Within PET-OMat-S+D3(BJ) (machine-learned potential), GeTe2 in Fdd2 is found to have a lowest optical phonon at the zone centre (negative if imaginary) of 15.60 cm⁻¹.
Within SevenNet-l3i5+D3(BJ) (machine-learned potential), O6 Si1 Sn1 Zn2 in R3 (remark: without LO-TO splitting) is found to have a highest zone-center phonon frequency of 737 cm⁻¹.
Within MACE-MPA-0 (machine-learned potential), Ba1 Ca5 Hf1 O8 in Immm is found to have a shear modulus (Hill average) of 57.28 GPa, a Young's modulus (Hill average) of 142.6 GPa, a highest zone-centre vibration of the computed cell of 582.1 cm⁻¹, an energy of mixing from Ba6HfO8 and Ca6HfO8 in the Fm-3m structure of 64.16 meV/atom, a Poisson's ratio (Hill average) of 0.245 and a longitudinal speed of sound in a polycrystal of 6.155 km/s.
LaLuSi2O7 in C2 was studied in r2SCAN, where its density equals 5.419 g/cm³, its mean distance to the nearest neighbour equals 1.745 Å, its lattice constant a equals 7.048 Å, its lattice constant b equals 9.041 Å, its lattice constant c equals 4.718 Å and its β of the conventional cell equals 100.7 °.
Au1 Cs3 S1 Se1 in R3c was studied in HLE16, where its mean electronic relative permittivity equals 2.894, its long-wavelength refractive index (mean over directions) equals 1.701 and its birefringence (extraordinary less ordinary index) equals 0.215.
SrCaSn2O6 in Imm2 was studied in PBEsol, where its lowest optical phonon at the zone centre (negative if imaginary) equals -47.35 cm⁻¹, its mean electronic relative permittivity equals 4.379 and its long-wavelength refractive index (mean over directions) equals 2.093.
Within PBEsol, Ba2 Br1 H3 in P-3m1 is found to have a static dielectric constant of 10.8.
S1 Se1 Sn1 in I2$_1$2$_1$2$_1$ was studied in LDA, where its calculated smallest direct gap equals 1.403 eV.
When CdS (P63mc) at ambient pressure is measured, the volume is 25.12 Å³/atom (diffraction). wurtzite CdS (at 6 gigapascals) was studied in Stillinger-Weber (force field), where its volume equals 22.8 Å³ per atom.
Co2 Fe1 Pb1 in Fm-3m was studied in r2SCAN, where its density equals 11.29 g/cm³, its mean distance to the nearest neighbour equals 2.631 Å, its lattice constant a equals 6.075 Å and its mean distance from the Pb site to its 8 nearest neighbours equals 2.631 Å.
Bi1 Ca2 O1 Sb1 Sr2 in I4mm (uniaxially strained by +2% along [001]) was studied in MS-PBEl, where its volume equals 29.6 Å³ per atom.
Cd1 Cr4 Mn1 Se8 in F-43m was studied in r2SCAN, where its largest spin moment on one atom equals 4.397 μB.
Al1 As4 Ga2 In1 in Cm was studied in DD-r2SCANH, where its calculated smallest direct gap equals 1.406 eV.
Mg2Y3In in P-3m1 was studied in PET-OMAD-S (machine-learned potential), where its volume equals 26.0 Å³ per atom.
C5 Nb1 Si4 in I-4m2 was studied in PET-OMAD-S (machine-learned potential), where its bulk modulus equals 206 GPa.
Hg3 Mg5 S8 in P3m1 was studied in PBEsol (remark: without LO-TO splitting), where its highest zone-center phonon frequency equals 393 cm⁻¹.